We ran LAK on CaSnO3 (Pnma) and found that its compression modulus is 161 GPa. When CaSnO3 (Pnma) is measured, the bulk modulus is 166 GPa (powder, ultrasonic interferometry).
We ran RPBE on GdPt (Pnma, orthorhombic) and found that its formation energy is -1.21 eV per atom. Experiment gives it a formation enthalpy of -218.6 kJ/mol (powder, direct synthesis calorimetry).
When CsOH (Cmc21, orthorhombic) is calculated with revPBE+D3, the a-axis length is 4.457 angstrom, the unit-cell parameter b is 11.755 angstrom and the lattice constant c is 4.510 angstrom.
When rock salt EuO is calculated with PBE0, the compression modulus is 94 GPa. In the lab, it shows a bulk modulus of 110 GPa.
We ran vdW-DF3-opt2 on SnGeS3 (P21/c) and found that its formation energy is -0.43 eV per atom.
We ran r²SCAN+rVV10 on AlBr3 (P21/c, monoclinic) and found that its volume is 32.0 Å^3/atom. Experimentally, it has a volume of 34.16 Å³/atom (293 K, diffraction).
We ran B3LYP on TiOCl (Pmmn, orthorhombic) (remark: it relaxed far from the starting structure; in its own antiferromagnetic order) and found that its magnetic moment per atom is 0.00 μB/atom.
When cotunnite-type ThS2 is calculated with r²SCAN+rVV10, corrected for spin-orbit coupling, the computed band gap is 1.24 eV.
We ran r²SCAN0 on Sr2InNbO6 (P21/c) and found that its volume is 13.2 Å^3/atom. In the lab, Sr2InNbO6 (P21/c) shows a volume of 13.36 Å³/atom (diffraction).
We ran HSE06+D3 on kagome Fe3Sn2 (R-3m, rhombohedral) and found that its a-axis length is 5.307 angstrom and its lattice constant c is 20.109 angstrom. In experiments on Fe3Sn2 (R-3m), a = 5.344, c = 19.845 Å (rhombohedral).
We ran LAK on BaMn2Sb2 (I4/mmm, tetragonal) (remark: in its own antiferromagnetic order) and found that its magnetic moment per atom is 0.00 μB/atom.
When MoF5 (C2/m, monoclinic) is calculated with r²SCAN+U+rVV10, the volume is 13.3 Å^3/atom. Measurements on MoF5 (C2/m) find a volume of 14.65 Å³/atom (diffraction).
When SbSeI (Pnma, orthorhombic) (lattice parameters and atomic positions from r2SCAN+rVV10) is calculated with HISS, the computed band gap is 2.24 eV. In the lab, SbSeI (Pnma) shows a band gap of 1.71 eV.
We ran vdW-DF3-opt2 on Rh2Si (Pnma, orthorhombic) and found that its volume is 13.2 Å^3/atom.
When SrAuSi3 (I4mm, tetragonal) is calculated with BLYP, the volume is 21.1 Å^3/atom.
We ran RPBE on honeycomb Li2IrO3 and found that its elastic stiffness constant C33 is 174 GPa, its elastic stiffness constant C44 is 41.7 GPa and its elastic stiffness constant C66 is 61.5 GPa.
We ran r²SCAN on spinel CdFe2O4 (Fd-3m, cubic) and found that its cohesive energy is 4.62 eV per atom.
When skutterudite CoAs3 (Im-3) is calculated with AM05, the elastic stiffness constant C33 is 272 GPa, the elastic stiffness constant C44 is 83.5 GPa and the elastic stiffness constant C66 is 83.5 GPa.
When orthorhombic LaFeO3 is calculated with r²SCAN+D3, the volume is 12.0 Å^3/atom. In the lab, it shows a volume of 12.14 Å³/atom (275 K, diffraction).
When CaMg2Bi2 (P-3m1, trigonal) (lattice parameters and atomic positions from r2SCAN+rVV10) is calculated with HSE, the computed band gap is 1.09 eV.
When Th3Si2 (P4/mbm, tetragonal) is calculated with revPBE, the volume is 25.9 Å^3/atom. When it is measured, the volume is 25.50 Å³/atom (diffraction).
When Cs2ZnGe3Te8 (P212121, orthorhombic) is calculated with r²SCAN, the a-axis length is 8.253 angstrom, the unit-cell parameter b is 13.649 angstrom and the lattice constant c is 19.028 angstrom. In experiments on it, a = 8.134, b = 13.114, c = 18.826 Å (293 K, diffraction, on the paper's own axes).
We ran HSE06+D3 on akimotoite (MgSiO3) (R-3, rhombohedral) and found that its elastic stiffness constant C33 is 396 GPa, its elastic stiffness constant C44 is 118 GPa and its elastic stiffness constant C66 is 163 GPa. In experiments on it, the C33 is 382 GPa (ilmenite, single crystal), the C44 is 104 GPa (single crystal, Brillouin spectroscopy at room conditions) and the C66 is 152 GPa (ilmenite, single crystal).
When YAuGe (P63mc) is calculated with r²SCAN, the volume is 20.9 Å^3/atom. Experiment gives YAuGe (P63mc) a volume of 20.52 Å³/atom (diffraction).